Computed values

* TiScBr6 in #148: PET-OMat-S (machine-learned potential) elastic tensor component C44 24.76 GPa, VRH Poisson's ratio 0.151, longitudinal acoustic velocity (polycrystalline average) 3.318 km/s, aggregate shear-wave velocity V_S 2.128 km/s, Debye temperature from elastic constants 226.2 K
* NbRu2Al6 in Fmmm: PBEsol density of states within about 0.2 eV of the Fermi energy 0.806 states/eV per atom, DOS spin polarization near E_F -2.19 %, max. atomic spin moment m_s 0.266 Bohr magnetons
* La2Ni3MnSi4 in #115, with the lattice vectors of La2Ni3MnGe4: r2SCAN elastic tensor component C33 138.8 GPa, elastic tensor component C44 74.30 GPa, max. atomic spin moment m_s 3.739 Bohr magnetons, VRH Poisson's ratio 0.239, longitudinal acoustic velocity (polycrystalline average) 5.248 km/s, aggregate shear-wave velocity V_S 3.074 km/s
* C10H10Br2N2Pd in #12: LDA calculated lowest direct band-gap energy E_dir 2.038 eV
* Pb3SeO6 in R-3: SevenNet-l3i5 (machine-learned potential) (remark: without LO-TO splitting) highest Γ-point phonon frequency 598 cm^-1
* Sr2Ir in #140: r2SCAN optical reflectance for 589 nm light 45.79 %, index of refraction n for 589 nm light 2.280, k at 589 nm 2.463, index of refraction n for 193 nm light 1.087, k at 193 nm 1.069
* CoAl8 in I4/mmm: PBEsol density of states within about 0.2 eV of the Fermi energy 0.540 states/eV per atom
* β-hafnium metal: r2SCAN V/N 22 Å³/atom [observed: Hf (P63/mmc): volume 22.38 Å³/atom (diffraction)]
* YGe3 in #63, at 2 GPa: r2SCAN V/N 20 Å³/atom
* ordered SnHg0.5Zn0.5S2 in #160: EV93 calculated lowest direct band-gap energy E_dir 1.113 eV
* RaBi2O6 in P-31m: PBEsol static k value 12
* Mn2FePtPd2 in #99: r2SCAN (remark: not the ground state) density of states within about 0.2 eV of the Fermi energy 0.433 states/eV per atom, DOS spin polarization near E_F -47.54 %, max. atomic spin moment m_s 4.140 Bohr magnetons
* MoH3F3 in #160: HSE06+D3 conduction-band effective mass 2.59 m0
* trisodium antimonate in #217: SevenNet-l3i5+D3(BJ) (machine-learned potential) minimum optical phonon frequency ω_min at the Γ point (imaginary modes negative) -46.44 cm^-1
* Ba2AuAg3Ge4 in P-4m2: r2SCAN lattice parameter a 4.623 Å, unit-cell edge length c 10.77 Å, density ρ 7.830 g/cm3, average nearest-neighbor distance ⟨d_NN⟩ 2.849 Å, shortest Au–X distance (X in the first shell) 2.676 Å, maximum distance from Au to its first-shell neighbors 2.676 Å
* La4In3 in R-3: PBEsol minimum optical phonon frequency ω_min at the Γ point (imaginary modes negative) -59.11 cm^-1
* Rb3NbO4 in #121: SevenNet-l3i5+D3(BJ) (machine-learned potential) ΔH_f -2.1 eV atom⁻¹
* Nb3Cr8Zn in #156: HISS calculated E_g 0.0 eV
* caesium diuranate in #12: r2SCAN minimum optical phonon frequency ω_min at the Γ point (imaginary modes negative) 43.03 cm^-1, average ε_∞ 3.708, directionally averaged long-wavelength refractive index 1.926
* Fe2PtMn2Ni2 in C2/m: PBEsol density of states within about 0.2 eV of the Fermi energy 1.035 states/eV per atom, DOS spin polarization near E_F -5.15 %, max. atomic spin moment m_s 3.019 Bohr magnetons
* CuMn2InS4 in #121, with the lattice vectors of CuMn2InSe4: r2SCAN max. atomic spin moment m_s 4.458 Bohr magnetons
* TiNiAl6 in #12, at 10 GPa: PBEsol density of states within about 0.2 eV of the Fermi energy 0.408 states/eV per atom
* ordered W0.5Mo0.5S0.5Se1.5 in #11, at 1 GPa: r2SCAN+D3(BJ) calculated lowest direct band-gap energy E_dir 1.407 eV
* FeCoSi in #62: PBEsol maximum distance from Co to its first-shell neighbors 2.700 Å